DFT results

| compound | space group | case | theory | remark | result | experiment |
|---|---|---|---|---|---|---|
| Ca₂Cu₃Sn | R-3m | - | HSE06 | - | theoretical electronic band gap 0.00 eV | - |
| ScZrV₂Bi₂ | I4mm | at the lattice parameters of ScZrV₂Sb₂ | PBEsol | - | density of states N(E) averaged over approximately EF ± 0.2 eV 0.564 states/eV per atom | - |
| Ti₃N | R-3c | - | vdW-DF3-opt2 | - | density of states N(E) averaged over approximately EF ± 0.2 eV 0.813 states/eV per atom | - |
| TiSn3Te4S4 | P2/m | - | HSE06 | - | theoretical electronic band gap 0.00 eV | - |
| In₂SSe₂ | Cc | - | PET-OMAD-S+D3(BJ) (machine-learned potential) | - | bulk modulus B0 32 GPa | - |
| IrRhP2S2 | P21 | - | r2SCAN | - | frequency of the highest optical mode at Γ in the computed cell 470.4 cm^-1; enthalpy of mixing ΔH_mix from the P213 end members IrPS and RhPS -0.616 meV atom⁻¹ | - |
| Ta₃NbCo₄Ge₄ | P-43m | - | PBEsol | - | transverse sound velocity vt of the polycrystalline aggregate 3.193 km/s; Debye temperature from elastic wave velocities 429.5 K | - |
| LaTaNbCu₂ | I-4m2 | - | PBEsol | - | theoretical electronic band gap 0.00 eV | - |
| CrB-type scandium monosilicide | - | uniaxial strain ∥ [010]: -3%, transverse dimensions constant | LDA | without LO-TO splitting | highest-frequency Γ mode without LO–TO splitting 424 cm^-1 | - |
| TiAu₂Cd | Fm-3m | - | PBEsol | - | density of states N(E) averaged over approximately EF ± 0.2 eV 0.565 states/eV per atom; ⟨vF⟩ 4.682 10⁵ m/s | - |
| Li₃HfZr₂Se₆ | P-31m | - | HSE06 | - | speed of sound (longitudinal, polycrystalline) 4.268 km/s; transverse sound velocity vt of the polycrystalline aggregate 2.551 km/s; Debye temperature from elastic wave velocities 310.6 K | - |
| Cd₃Hg₃Se₅Te | P3m1 | -1.5% equibiaxial strain in (10-10) | LDA | - | theoretical electronic band gap 0.00 eV | - |
| SrZrSi₂O₇ | C2 | -1% equibiaxial strain in (001) | PET-OMAD-S (machine-learned potential) | - | volume 12.7 A^3/atom | unstrained SrZrSi2O7 (P21/c): volume 13.28 Å³/atom (295 K, diffraction) |
| TaSi | P2₁3 | - | PET-OMAD-S (machine-learned potential) | - | bulk modulus B0 187 GPa | - |
| Hg₃Mg₃Se₅Te | P3m1 | - | PBEsol | - | bulk modulus B0 47 GPa | - |
| Mg3ZnGe2O8 | R-3m | - | HLE16 | doubtful | hole eff. mass (directional harmonic avg.) 1.813 m_e | - |